Computed values

| Formula | Space group | Case | Theory | Remark | Result | lab value |
|---|---|---|---|---|---|---|
| PbNbSe2 | P63/mmc | - | r²SCAN | - | calculated band gap 0.00 eV | - |
| B12Y | Fm-3m | wavelength: 633, thickness: 10 | r²SCAN | - | yellowness b* -5; chroma C* 5; share of sunlight that a flat surface absorbs 52 %; transmittance of daylight through a film 10 nm thick 46 %; width of the hyperbolic range of photon energy 0.00 eV; contrast of the reflectance between polarisations at 633 nm 0 points | - |
| ZrTi3As2 | I4/mmm | - | r²SCAN | - | magnetic moment 0.00 μB per atom | - |
| Fe8ScSi4Ti3 | Pm-3m | - | r²SCAN | - | density 6.76 g/cm³; energy above competing phases 79 meV/atom; cohesive energy 5.06 eV/atom; states at Fermi level 0.51 per eV per atom | - |
| GeScTe3 | R-3 | - | optB86b-vdW | - | formation energy -0.65 eV per atom | - |
| Ba3Ca3HgSn2 | P-62m | - | GGA-PBE | - | magnetic moment 0.00 μB per atom | - |
| AuMgO2 | R-3m | - | r²SCAN | - | density 8.68 g/cm³; energy above competing phases 99 meV/atom; cohesive energy 4.16 eV/atom; states at Fermi level 0.61 per eV per atom | - |
| BaHg2Tl2 | I4/mmm | - | r²SCAN | - | magnetic moment 0.00 μB per atom | - |
| AsS2Y3 | P-3m1 | - | GGA-PBEsol | - | calculated band gap 0.00 eV | - |
| BiCl3 | P63/m | - | optB86b-vdW | - | formation energy -1.16 eV per atom | BiCl3 (phase not stated): formation enthalpy = -379.1 kJ/mol (298 K) |
| O4SnSr2 | Cmce | - | HSE | - | calculated band gap 4.61 eV | optical gap = 4.6 eV (roughly, at an unstated temperature, by optical absorption) |
| Br2LiO4Sb3 | Amm2 | - | r²SCAN | - | volume 17.6 Å³ per atom | - |
| BaZrSe3 | Cmc21 | - | r2SCAN+rVV10 | - | volume 28.3 Å³ per atom | - |
| NaCo(CO3)2 | R-3 | - | r²SCAN | - | density 3.49 g/cm³; energy above competing phases -30 meV/atom; cohesive energy 5.35 eV/atom | - |
| HgK2Se2 | I4/mmm | - | r2SCAN+rVV10 | - | volume 36.7 Å³ per atom | - |
| Pd2SbZn | Fm-3m | - | r²SCAN | - | volume 16.4 Å³ per atom | - |
| AlIrMgPt | F-43m | - | GGA-PBEsol | - | formation energy -0.78 eV per atom | - |
| 2H-MoSe2 | - | - | r2SCAN+D4, averaged at 300 K | - | mean hole mass 1.16 mₑ | MoSe2 (P63/mmc): hole mass = 0.6 m_e (monolayer, 80 K, micro-ARPES) |
| zircon-type LuVO4 | I41/amd | - | r²SCAN | without LO-TO splitting | highest zone-center phonon 922 cm⁻¹ | highest zone-centre phonon = 901 cm⁻¹ (Raman) |
| Nb4W | Fmmm | - | PBEsol with the coupling to phonons | - | Sommerfeld coefficient γ 24.77 mJ/(mol K²) | - |
| Hg7Br4 | C2/m | - | r2SCAN+D4 | - | density 7.65 g/cm³; energy above competing phases 63 meV/atom | - |
| FH2O5Sc3 | Pmn21 | - | r²SCAN | - | volume 10.3 Å³ per atom | - |
| CuNbO2 | P-6m2 | - | r2SCAN+rVV10 | - | formation energy -1.93 eV per atom | - |
| BaCsSb | Pnma | - | DD-RSH-CAM with spin-orbit coupling | - | calculated band gap 2.19 eV | - |
| Cu2PrSi2 | I4/mmm | - | r²SCAN | - | phonon-limited resistivity at 300 K along the best direction 9.68 μΩ cm; ratio of the highest to the lowest resistivity by direction 1.07; phonon-limited resistivity at 77 K by Ziman's formula in r2SCAN 1.41 μΩ cm; rise of the phonon-limited resistivity with temperature at 300 K in r2SCAN 0.38 % per K; Drude lifetime of the electrons at 300 K in r2SCAN 17.5 fs; plasma energy in r2SCAN 5.26 eV | - |
| AgPrCl4 | P3 | temperature: 300 | PET-OMat, anharmonic (SCPH), static frequency at 300 K, on a structure that the potential relaxed and DFT didn't | - | static frequency of the lowest optical mode at Γ at 300 K by SCPH in a learned potential -17 cm⁻¹ | - |
| CNTh2 | R-3m | - | PBEsol, at 300 K with vibrations | - | volume at 300 K with vibrations by PBEsol 18.01 Å³ per atom | - |
| Zr2AsTe2 | R-3m | - | r2SCAN, from the optical spectrum | - | plasma energy of the free electrons 3.75 eV | - |
| CuN3 | I41/amd | - | r²SCAN | - | formation energy 0.60 eV per atom | formation enthalpy = 281 kJ/mol |
| BaZnInP2 | R-3m | - | r²SCAN | - | magnetic moment 0.00 μB per atom | - |
| GeZr | Fm-3m | - | r²SCAN | - | magnetic moment 0.00 μB per atom | - |
| PbSr2 | Pnma | - | r2SCAN+rVV10 | - | density 5.52 g/cm³; energy above competing phases -81 meV/atom; cohesive energy 3.05 eV/atom | - |